DFT results

C2CuN2S2 in P21/c, #14 by r²SCAN+D3(BJ) => calculated energy band gap 0.6 eV; vs experimental value: C2CuN2S2 (triclinic chain structure, P-1): band gap 1.3 eV (powder, diffuse reflectance)
SbN9 in R-3 by evGW@r²SCAN => calculated energy band gap 5.3 eV
Hf2ZrCuN in P4/mmm, on the lattice of Hf2ZrAgN by hybrid DFT (HSE06) => calculated energy band gap 0.0 eV
Pb3S2Se2Sn in Cmmm, #65 by PBE0+SOC => calculated energy band gap 0.3 eV
IrNiSc2 in Cmmm, #65 by TM => calculated energy band gap 0.0 eV
B2 MnNi in Pm-3m, #221, under uniaxial strain of +4.5% in the [001] direction, other dimensions fixed by DFT (LDA) => calculated energy band gap 0.0 eV; vs experimental value: unstrained MnNi (L1_0, P4/mmm): band gap 0 eV (a metal, no gap)
AlIn2N3 in P3m1, #156 by hybrid DFT (HSE06) => calculated energy band gap 1.4 eV
K2S2SbScTe2 in P2/m, #10 by optB86b-vdW => calculated energy band gap 1.0 eV